With PBE, we obtain for tetragonal SeSiZr (No. 129) a heat of formation of -1.09 eV/atom.
Calculations on triclinic Cr₂F₅ (No. 2) with r2SCAN yield a V/N of 12.1 A^3/atom. Experiment gives Cr2F5 (C2/c) a volume of 12.87 Å³/atom (diffraction).
Calculations on trigonal CaI₄Th (No. 156) with r²SCAN+rVV10 yield a V/N of 38.0 A^3/atom.
With r²SCAN+U+rVV10, we obtain for Tl3Fe2Cl9 (P63mc) a crystallographic density D_x of 5.05 g/cm3 and an energy above the convex hull of competing phases of -2 meV/atom.
With r2SCAN, we obtain for tetragonal Fe₄Ge₂Y (No. 136) (no spin) a crystallographic density D_x of 7.94 g/cm3, a cohesive energy (E_coh) of 4.28 eV/atom and a D(E_F) of 1.651 per eV per atom.
With PBE, we obtain for tetragonal Ca₂NNdPb (No. 123) (remark: 4f moments left out) a magnetic moment of 0.00 μ_B/atom.
With r²SCAN+rVV10, we obtain for triclinic Ba₄Cs₂I₉ (No. 2) a heat of formation of -1.93 eV/atom.
Calculations on LiSi2B (P42/ncm) with PBE yield a V/N of 13.2 A^3/atom.
Calculations on monoclinic Cl₅Mn₄N (No. 12) with r²SCAN+U+rVV10 yield a magnetic moment of 0.00 μ_B/atom.
Calculations on double perovskite Ba₂LiO₆Re (no spin) with r2SCAN yield a crystallographic density D_x of 6.99 g/cm3 and a cohesive energy (E_coh) of 5.62 eV/atom.
Calculations on fluorite-type CoF₂ with r²SCAN+rVV10 yield a V/N of 10.1 A^3/atom. Experimentally, CoF2 (P42/mnm) has a volume of 11.69 Å³/atom (diffraction).
With r²SCAN+rVV10, we obtain for monoclinic Ag₃C₁₆Cl₆Cs₃ (No. 6) a V/N of 18.0 A^3/atom.
Calculations on LuScAs (P4/nmm) with PBE yield a crystallographic density D_x of 7.63 g/cm3, an energy above the convex hull of competing phases of 11 meV/atom, a cohesive energy (E_coh) of 4.72 eV/atom and a D(E_F) of 0.68 per eV per atom.
With r2SCAN, we obtain for rhombohedral Cd₃Ni₄O₈ (No. 166) a heat of formation of -1.12 eV/atom.
Calculations on rhombohedral F₃V (No. 167) with r²SCAN+rVV10 yield a V/N of 12.0 A^3/atom. In the lab, it shows a volume of 12.95 Å³/atom (diffraction).
With DD-r²SCANH with spin-orbit coupling, we obtain for cubic ordered CsHg₀.₅Cd₀.₅F₃ (No. 225) a DD-r²SCANH E_g(min. direct) − E_g(fundamental) of 0.00 eV.
With DD-r²SCANH with spin-orbit coupling, we obtain for CaAl2Se4 (R-3m) a calculated bandgap energy of 2.26 eV.
Calculations on tetragonal C₂KN₂O₂Re (No. 123) with r2SCAN yield a V/N of 16.9 A^3/atom.
With r²SCAN+rVV10, we obtain for triclinic B₂BeO₅Zn (No. 2) a bulk modulus K of 80 GPa.
With PBE, we obtain for CuBeS2 (I-42d) a V/N of 16.1 A^3/atom.
With r2SCAN, we obtain for cubic CaCeF₆ (No. 225) a V/N of 21.6 A^3/atom.
Calculations on monoclinic AgCl₃CuRb (No. 4) with HSE06 yield a magnetic moment of 0.00 μ_B/atom.
With PBE, we obtain for monoclinic AuI₇Pb (No. 15) a magnetic moment of 0.00 μ_B/atom.
With HSE06, we obtain for Y2ZrO4S (R-3m) a calculated smallest valence-to-conduction band separation at the same k-point of 4.74 eV.